Computed values

quartz (silica) (P3_221) by MACE-MPA-0 (machine-learned potential) → volume per atom 13 Å3/atom; vs experiment: volume = 12.56 Å³/atom (298 K, diffraction)
SrAg2SeTe (P3m1), neutral tellurium on the selenium site (Te_{Se}), 30 atoms/cell by r2SCAN → avg. 1NN radial relaxation around the defect (+ outward, − inward) 0.120 Å, largest displacement of a host atom 0.287 Å
BaIrO3 (barium iridate) (C2/c) by HSE06 → density of states N(E) averaged over approximately EF ± 0.4 eV 0.356 states/eV per atom
YScAl2N4 (P2/m), neutral Y vacancy, 32-atom cell by r2SCAN → avg. 1NN radial relaxation around the defect (+ outward, − inward) 0.035 Å, largest displacement of a host atom 0.146 Å